Calculated properties

We ran RS-DDH on monoclinic Na₂SnCl₄F₂ in C2/m and found that its calculated band gap is 5.84 eV.

When tetragonal Rh₂PdZn₃ in P4/mmm (+1% isotropic strain within the (100) plane) is calculated with HSE12s, the calculated band gap is 0.00 eV.

We ran HSE12s on monoclinic Mo₂InGaO₆ in Pm (remark: doubtful) and found that its calculated band gap is 0.92 eV.

Experiment gives Mg0.5Zn0.5O (alloy) a band gap of 4.5 eV (film, metastable solid solution). When tetragonal MgZnO₂ in P4/mmm (uniaxial strain ∥ [110]: +3%, transverse dimensions constant) is calculated with HSE06, the calculated band gap is 3.07 eV.

When MnCoPtNi in Pmmm (+0.75% biaxial strain in the (001) plane) is calculated with PBEsol+DMFT, the calculated band gap is 0.00 eV.

When Cu2CdSnSeTe3 in Cm is calculated with PBEsol, the calculated band gap is 0.00 eV.

We ran HSE03 on orthorhombic SnSi₅ in Imm2 and found that its calculated band gap is 0.69 eV.

When Pb2AlTaO6 in Fm-3m is calculated with HSE06, the calculated band gap is 3.78 eV.

When SrCuIn in C2/m (on the lattice of SrAgIn) is calculated with r2SCAN, the calculated band gap is 0.00 eV.

We ran PBEsol on monoclinic AgInGa₄Te₃SSe₄ in Cm and found that its calculated band gap is 0.41 eV.

When Ag2CdSiTe4 in I-42m is calculated with HSE06, the calculated band gap is 1.10 eV.

We ran LDA on trigonal InGaAlN₃ in P3m1 (-1% uniaxial strain parallel to [0001]) and found that its calculated band gap is 0.92 eV.

As measured, unstrained Cu2HgSnS4 (I-42m) has an optical gap of 0.9 eV (at an unstated temperature). When Cu2HgSnS4 in I-42m (-2.4% uniaxial strain along [100]) is calculated with HSE06, the calculated band gap is 0.84 eV.

We ran OFR2 on orthorhombic Ta₂NbN₃ in Ima2 and found that its calculated band gap is 0.00 eV.

In the lab, SnS2 (P-3m1) shows a band gap of 2.1 eV (n-type). When 2H-SnS2 in P-3m1 is calculated with LDA, the calculated band gap is 1.22 eV.

When rhombohedral Ca₂BiNbO₆ in R3̄ is calculated with MN12-SX, the calculated band gap is 3.19 eV.

When MgBiO3 in R-3 is calculated with HSE06, the calculated band gap is 1.79 eV.

We ran vdW-DF-cx on rhombohedral CaYIrRh₃ in R3m (sheared by +1.2% between the [0001] and [11̄00] axes) and found that its calculated band gap is 0.00 eV.

We ran rSCAN on trigonal sodium silicide in P3m1 and found that its calculated band gap is 0.00 eV.

We ran HSE06 on rhombohedral RbLaO₂ in R3̄m (at the lattice parameters of KLaO₂) and found that its calculated band gap is 4.70 eV.

Measurements on ZrS2 (C6, P-3m1) find a band gap of 1.68 eV (indirect). When rhombohedral zirconium disulfide in R3̄m is calculated with HSE06+D3(BJ), the calculated band gap is 1.67 eV.

We ran HSE12s on Ti5Fe in P4/mmm and found that its calculated band gap is 0.00 eV.

When trigonal In₄P₃As in P3m1 (+0.8% uniaxial strain parallel to [0001]) is calculated with HSE06, the calculated band gap is 0.98 eV.

Experimentally, unstrained Zn2SiO4 (willemite, R-3) has a band gap of 5.4 eV. When zinc silicate phase III (sheared by +1.5% between the [001] and [010] axes) is calculated with DD-RSH-CAM, the calculated band gap is 7.09 eV.